Calculated properties

Within DFT-LDA, Zr$_2$WTiSi$_4$ in Pm is found to have a density of states within about 0.2 eV of the Fermi level of 0.551 states/eV per atom.
In$_2$B$_3$P$_4$As in R3m was studied in DFT (PBEsol), where its density of states within about 0.2 eV of the Fermi level equals 0.237 states/eV per atom.
TiV2S4Se2 in P-3m1 (on the lattice of TiSn2S4Se2) was studied in DFT-LDA, where its density of states within about 0.2 eV of the Fermi level equals 0.828 states/eV per atom, its spin polarisation near the Fermi level equals 76.49 % and its largest spin moment on one atom equals 1.242 μB.
TaCu in P$\bar{6}$m2 (on the lattice of TaAl) was studied in r²SCAN+D3(BJ)-ATM, where its density of states within about 0.2 eV of the Fermi level equals 0.604 states/eV per atom, its mean Fermi velocity equals 4.314 10⁵ m/s, its Drude plasma energy (mean over directions) equals 4.481 eV, its Drude plasma energy (in the basal plane) equals 4.529 eV, its Drude plasma energy (along c) equals 4.382 eV and its resistivity times mean free path, ρλ (mean over directions) equals 12.26 10⁻¹⁶ Ω m².
Within rVV10, ZrVSe4 in C2/m is found to have a density of states within about 0.2 eV of the Fermi level of 0.559 states/eV per atom, a spin polarisation near the Fermi level of 76.67 %, a shear modulus (Hill average) of 20.51 GPa, a Young's modulus (Hill average) of 52.08 GPa, a largest spin moment on one atom of 1.248 μB and a Poisson's ratio (Hill average) of 0.270.
Within r2SCAN meta-GGA, LaScC in Pmmn is found to have a density of states within about 0.2 eV of the Fermi level of 0.857 states/eV per atom and a resistivity times mean free path, ρλ (mean over directions) of 31.81 10⁻¹⁶ Ω m².
Within HSE06 hybrid DFT, La$_2$Cu$_2$I in P$\bar{6}$m2 is found to have a density of states within about 0.2 eV of the Fermi level of 0.628 states/eV per atom.
Zr$_2$TaC$_3$ in Immm was studied in DFT-LDA, where its density of states within about 0.2 eV of the Fermi level equals 0.254 states/eV per atom.
Within DFT (PBEsol), Ru2Ni in P-3m1 (+2.4% biaxial strain in the (0001) plane) is found to have a density of states within about 0.2 eV of the Fermi level of 1.450 states/eV per atom, a mean Fermi velocity of 3.487 10⁵ m/s, a Drude plasma energy (mean over directions) of 7.148 eV, a Drude plasma energy (in the basal plane) of 7.763 eV, a Drude plasma energy (along c) of 5.723 eV and a resistivity times mean free path, ρλ (mean over directions) of 4.461 10⁻¹⁶ Ω m².
Within r²SCAN+SOC, TaNbV$_4$ in F$\bar{4}$3m is found to have a density of states within about 0.2 eV of the Fermi level of 1.479 states/eV per atom.
Within r2SCAN meta-GGA, ZnNi in R$\bar{3}$m is found to have a density of states within about 0.2 eV of the Fermi level of 0.680 states/eV per atom, a Drude plasma energy (mean over directions) of 4.801 eV, a Drude plasma energy (in the basal plane) of 4.046 eV, a Drude plasma energy (along c) of 6.033 eV, a resistivity times mean free path, ρλ (mean over directions) of 9.040 10⁻¹⁶ Ω m² and a resistivity times mean free path, ρλ (in the basal plane) of 12.08 10⁻¹⁶ Ω m².
Within r2SCAN meta-GGA, Mg$_3$ZnIn$_2$ in P4/mmm is found to have a density of states within about 0.2 eV of the Fermi level of 0.376 states/eV per atom, a Drude plasma energy (mean over directions) of 9.153 eV, a Drude plasma energy (in the basal plane) of 9.343 eV, a Drude plasma energy (along c) of 8.760 eV, a resistivity times mean free path, ρλ (mean over directions) of 8.364 10⁻¹⁶ Ω m² and a resistivity times mean free path, ρλ (in the basal plane) of 8.200 10⁻¹⁶ Ω m².
Within HSE06 hybrid DFT, Rh3Al5 in P4mm is found to have a density of states within about 0.2 eV of the Fermi level of 0.350 states/eV per atom.
Within DFT-LDA, ZrAgZn in P$\bar{6}$m2 (remark: doubtful) is found to have a density of states within about 0.2 eV of the Fermi level of 0.549 states/eV per atom.
La2Ni2O3N in Fmmm was studied in HSE06 hybrid DFT, where its density of states within about 0.2 eV of the Fermi level equals 0.082 states/eV per atom, its spin polarisation near the Fermi level equals 77.75 % and its largest spin moment on one atom equals 0.648 μB.
HfTiIn in P4/nmm (on the lattice of HfZrIn) was studied in DFT (PBEsol), where its density of states within about 0.2 eV of the Fermi level equals 1.016 states/eV per atom.
CaMg2Ag2 in I4/mmm (+2% biaxial strain in the (100) plane, other dimensions held) was studied in DFT (PBEsol), where its density of states within about 0.2 eV of the Fermi level equals 0.497 states/eV per atom, its energy relative to the unstrained cell equals 6.149 meV/atom and its mean in-plane stress, positive in tension equals 2.046 GPa.
Nb$_3$W$_3$Ge$_2$Si in P$\bar{6}$2m was studied in DFT (PBEsol), where its density of states within about 0.2 eV of the Fermi level equals 0.376 states/eV per atom, its shear modulus (Hill average) equals 115.5 GPa, its Young's modulus (Hill average) equals 298.1 GPa, its elastic constant C11 equals 390.4 GPa, its elastic constant C12 equals 169.1 GPa and its elastic constant C13 equals 173.5 GPa.
Within r²SCAN-L, In2PtAg in P4/mmm is found to have a density of states within about 0.2 eV of the Fermi level of 0.305 states/eV per atom.
Within DFT (PBEsol), NbSe$_2$ in P6$_3$/mmc (on the lattice of CuSe2) is found to have a density of states within about 0.2 eV of the Fermi level of 0.989 states/eV per atom, a Drude plasma energy (mean over directions) of 3.866 eV, a Drude plasma energy (in the basal plane) of 3.891 eV, a Drude plasma energy (along c) of 3.815 eV, a resistivity times mean free path, ρλ (mean over directions) of 11.52 10⁻¹⁶ Ω m² and a resistivity times mean free path, ρλ (in the basal plane) of 11.87 10⁻¹⁶ Ω m². Measurements on NbSe2 (P63/mmc) find a plasma energy of 1.21 eV (along c, from the integrated optical conductivity, on a single crystal). Measurements on unstrained NbSe2 (P63/mmc) find a plasma energy of 2.71 eV (in the basal plane, conductivity sum rule to 8).
ZrCu2Si2 in I4/mmm was studied in DFT (PBEsol), where its density of states within about 0.2 eV of the Fermi level equals 0.253 states/eV per atom, its shear modulus (Hill average) equals 75.63 GPa, its Young's modulus (Hill average) equals 195.8 GPa, its elastic constant C11 equals 242.4 GPa, its elastic constant C12 equals 106.4 GPa and its elastic constant C13 equals 117.5 GPa.
WCoIr in Imm2 was studied in HSE06 hybrid DFT (remark: doubtful: it relaxed to a cell whose proportions differ from the given one's by over 8%), where its density of states within about 0.2 eV of the Fermi level equals 0.476 states/eV per atom, its spin polarisation near the Fermi level equals -10.23 % and its largest spin moment on one atom equals 1.952 μB.
Pt2Mo-type MoNi$_2$ was studied in WC, where its density of states within about 0.2 eV of the Fermi level equals 0.708 states/eV per atom and its mean Fermi velocity equals 3.845 10⁵ m/s.
Within rev-vdW-DF2, Ga2Al2N3P in P3m1 (+1.6% biaxial strain in the (0001) plane, other dimensions held) is found to have a density of states within about 0.2 eV of the Fermi level of 0.048 states/eV per atom, an energy relative to the unstrained cell of 6.916 meV/atom and a mean in-plane stress, positive in tension of 5.176 GPa.